Computed values

Ni3Cu3Sn2 (R-3m)
functional: LDA
remark: doubtful: it includes the strain energy of another functional's geometry
formation energy: -0.04 eV per atom

CdP2SnS6, sheet
functional: PET-MAD-S 1.6 (machine-learned potential)
formation energy: -0.46 eV per atom

W3Co8Al (R3m)
functional: GGA-PBEsol
remark: doubtful: it includes the strain energy of another functional's geometry
formation energy: -0.05 eV per atom

GaAl6PAs6 (Imm2)
functional: GGA-PBE
formation energy: -0.48 eV per atom

ordered CuCl0.5Br0.5 (P3m1)
functional: vdW-DF-C09
formation energy: -0.40 eV per atom

Nb3AsP2 (Cm)
functional: GGA-PBE
remark: doubtful: it includes the strain energy of another functional's geometry
formation energy: -0.91 eV per atom

ordered TiSi0.5Ge0.5 (Pmma)
functional: GGA-PBEsol
formation energy: -0.43 eV per atom

NiCu (Cmmm)
functional: GGA-PBE
remark: doubtful: it includes the strain energy of another functional's geometry
formation energy: 0.09 eV per atom

ordered AlTe0.5Se0.5 (R3m)
functional: PBE+D3(BJ)
formation energy: -0.44 eV per atom

Cu3HgC (Pm-3m)
functional: GGA-PBE
formation energy: 0.40 eV per atom

CaAg (Cmcm)
functional: PW91
remark: doubtful: it includes the strain energy of another functional's geometry
formation energy: -0.37 eV per atom
measured: formation enthalpy -56 kJ/mol (by solution calorimetry)

GeSn4C5 (R3m)
functional: MACE-MPA-0 (machine-learned potential)
remark: doubtful: it includes the strain energy of another functional's geometry
formation energy: 0.94 eV per atom

double perovskite Ba2NiMoO6
functional: GGA-PBEsol
formation energy: -2.29 eV per atom

ScNbCo2Sb2 (R3m)
functional: PET-OMat-S (machine-learned potential)
formation energy: -0.59 eV per atom

MnZnTe2 (R-3m)
functional: r²SCAN
remark: doubtful: it includes the strain energy of another functional's geometry
formation energy: -0.29 eV per atom

Mn5Fe5Si6 (Amm2)
functional: GGA-PBE
formation energy: -0.37 eV per atom

marcasite-type CoSb2
functional: LDA
remark: doubtful: it includes the strain energy of another functional's geometry
formation energy: -0.19 eV per atom
measured: CoSb2 (P21/c): formation enthalpy -13 kcal/mol (single crystal, 298 K)

Ta5VN3 (Cm)
functional: MACE-MPA-0 (machine-learned potential)
formation energy: -0.88 eV per atom

Sb2GaP3 (P-6m2)
functional: GGA-PBEsol
formation energy: 0.22 eV per atom

Co2PtNiSi4 (Pm)
functional: LDA
formation energy: -0.67 eV per atom

TaP (P-6m2)
functional: revPBE
remark: doubtful: it includes the strain energy of another functional's geometry
formation energy: -0.90 eV per atom

ordered Ta0.5Nb0.5P (Pmmn)
functional: GGA-PBE
formation energy: -0.59 eV per atom

Hf2ZrSnO8 (I-42m)
functional: r²SCAN
formation energy: -3.32 eV per atom

GeSb2SeTe3 (Imm2)
functional: r²SCAN+rVV10
remark: doubtful: it includes the strain energy of another functional's geometry
formation energy: -0.03 eV per atom

TiHI (P63/mmc)
functional: GGA-PBE
formation energy: -0.08 eV per atom

Pd2Au3Cu2Si3 (P2/m)
functional: GGA-PBEsol
formation energy: -0.17 eV per atom

PbSiO4 (I41md)
functional: GGA-PBE
formation energy: -1.52 eV per atom

ordered Mg0.2Zn0.8O (I-4)
functional: GGA-PBEsol
formation energy: -1.73 eV per atom

K2MgNi4Ge3 (I4/mmm)
functional: GGA-PBE
formation energy: -0.18 eV per atom

BaNi2PbSi (I4mm)
functional: GGA-PBEsol
remark: doubtful: it includes the strain energy of another functional's geometry
formation energy: -0.31 eV per atom

Sc2Ni2N3Br3 (P-6m2)
functional: LDA
remark: doubtful: it includes the strain energy of another functional's geometry
formation energy: -0.59 eV per atom

AlCu (Pm-3m)
functional: GGA-PBE
formation energy: -0.15 eV per atom
measured: AlCu (C2/m): formation enthalpy -9.8 kcal/mol (298 K)